[vdW-DF3-opt2] Na3Si17 in Fd-3m: formation energy from the elements = 0.01 eV/atom
[BLYP] Ni₂Mo₃O₈ in #186 (remark: in its own antiferromagnetic order): total magnetic moment per atom = 0.00 μ_B/atom
[r2SCAN+D4] B1 BaSe: zone-centre transverse optical phonon frequency = 109 cm^-1 [experiment: zone-centre TO phonon 100 cm⁻¹]
[MACE-MPA-0 (a learned potential that was trained on PBE), at its own relaxed structure and not DFT's] orthorhombic GeS in Pnma: formation energy from the elements = -0.26 eV/atom [experiment: formation enthalpy -69 kJ/mol (298 K)]
[HSE06 with spin-orbit coupling] Sr₄V₂O₄(Se₂O₅)(SeO₃)₄ in #43, using the r²SCAN-relaxed structure: theoretical bandgap energy = 4.14 eV [experiment: band gap 2.66 eV (powder, UV-vis diffuse reflectance)]
[revPBE] ErVO4 in I41/amd: elastic stiffness constant C33 = 286 GPa, elastic stiffness constant C44 = 43.9 GPa, elastic stiffness constant C66 = 21.2 GPa [experiment: C33 313 GPa (Brillouin scattering), C44 50.1 GPa (Brillouin scattering), C66 17.7 GPa (Brillouin scattering)]
[rev-vdW-DF2] MoPt2-type VPt2 in Immm: spin moment of vanadium = 0.00 μ_B
[r2SCAN+D3] anatase (TiO₂): theoretical direct band gap = 2.88 eV [experiment: smallest direct gap 3.5 eV (anatase)]